Simulation summary

According to r2SCAN+D3(BJ), BiAs (P63/mmc) (remark: doubtful) has an electronic DOS in a window of about ±0.2 eV centered on the Fermi energy of 0.283 states/eV per atom.
At the SevenNet-0 (machine-learned potential) level, Pd2Ni2SiGe3 (Pm) shows a minimum optical phonon frequency ω_min at the Γ point (imaginary modes negative) of 67.00 1/cm.
At the DFT (PBE) level, a sheet of WMoS4 (+2% biaxial strain in its plane) (remark: without LO-TO splitting) shows a highest-frequency Γ mode without LO–TO splitting of 437 1/cm.
At the DFT (PBE) level, PbAl2SnO6 (P4/mmm) (on the lattice of PbRu2SnO6) shows a theoretical bandgap energy of 0.00 eV.
At the DFT (PBE) level, PtCrO2 (C2/m) (+3% strain along [001], no Poisson relaxation) shows a magnetic moment of 0.00 μ_B/atom.
At the rVV10 level, GeBi2Sb2S7 (P3m1) shows a ρ of 5.271 g/cm³, a ⟨d_NN⟩ of 2.764 Å, a lattice constant a of 4.007 Å, a unit-cell edge length c of 21.71 Å and a mean distance between the S site and its first-shell neighbors of 2.844 Å.
According to EAM (force field), AlCu (Pm-3m) (starting from the CsCl-type structure) has an atomic volume of 11.5 A^3/atom. Measurements on AlCu (C2/m) find a volume of 14.03 Å³/atom (diffraction).
According to DFT (PBEsol), ScIn2GaN4 (Cm) (-1.5% biaxial strain in the (001) plane) (remark: doubtful) has a hole effective mass m_h* harmonically averaged over directions of 1.118 m0.
According to PBE+D3(BJ), ZnGeN2 (R-3m) has an average electron effective mass of 0.39 m0.
At the r2SCAN meta-GGA level, ordered Ge0.5Si0.5O2 (P321) ((0001)-plane biaxial strain: -1.6%) shows an atomic volume of 16.3 A^3/atom.
At the DFT (PBEsol) level, PtCoO2 (R-3m) shows a Drude plasma energy ħω_p averaged over directions of 4.522 eV, an ω_p (basal plane) of 5.536 eV, a ρ × λ (directional average) of 19.92 10⁻¹⁶ Ω m² and a resistivity–mean free path product in the basal plane of 13.30 10⁻¹⁶ Ω m².
At the DFT (PBEsol) level, LiSb3O8 (P2_1/c) (3 GPa) shows an atomic volume of 11.2 A^3/atom. Experimentally, LiSb3O8 (P21/c) at ambient pressure has a volume of 11.20 Å³/atom (diffraction).
According to PBE+D3, GaAlSb2 (Pmc21) has a hole effective mass m_h* harmonically averaged over directions of 0.118 m0.
According to r2SCAN+rVV10, BAs (boron monoarsenide) (P6_3/mmc) ((0001)-plane biaxial strain: +1.5%) has an atomic volume of 19.0 A^3/atom. When unstrained BAs (F-43m) is measured, the volume is 13.63 Å³/atom (diffraction).
According to PET-OMat-S (machine-learned potential), Zn2PCl (P3m1) has an elastic stiffness coefficient c44 of 2.56 GPa, a ν_H of 0.356, a longitudinal sound velocity v_l (polycrystalline) of 3.128 km/s, a S-wave velocity of the polycrystalline material of 1.479 km/s and a θ_D from the mean sound velocity of 171.1 K.
At the SevenNet-0 (machine-learned potential) level, LiBGeO4 (I-4) ((001)-plane biaxial strain: -2.4%) shows an E_strained − E_unstrained of 4.525 meV/atom and a half-trace of the in-plane stress tensor (compression negative) of -2.888 GPa.
According to rSCAN, KYHf2O6 (Amm2) (15 GPa) (remark: doubtful) has an average electron effective mass of 0.77 m0.
At the MACE-MPA-0 (machine-learned potential) level, Pd3Ag2CuSn2 (Pmm2) shows an E_f of -0.24 eV per atom.
According to r2SCAN meta-GGA, YAgSTe (Pmm2) ((001)-plane biaxial strain: -2%) has an average electron effective mass of 0.45 m0.
According to DFT (PBEsol), L10 AuCu ((001)-plane biaxial strain: -1%) has an out-of-plane strain ε_⊥ for the (001) orientation of 1.502 %.
According to PET-OMAD-S+D3(BJ) (machine-learned potential), TiOS (P-4m2) has an atomic volume of 16.2 A^3/atom.
According to DFT (PBEsol), SrCoNO2 (P4/mmm) has an E_f of -1.12 eV per atom.
At the DFT (PBE) level, ordered KCl0.5Br0.5 (R-3m) (ε_[11-20] = +1.5%, uniaxial) (remark: without LO-TO splitting) shows a highest-frequency Γ mode without LO–TO splitting of 141 1/cm.
At the DFT (PBEsol) level, YScAlN3 (P3m1) (+0.5% biaxial strain in the (0001) plane) shows an out-of-plane strain ε_⊥ for the (0001) orientation of -0.229 %.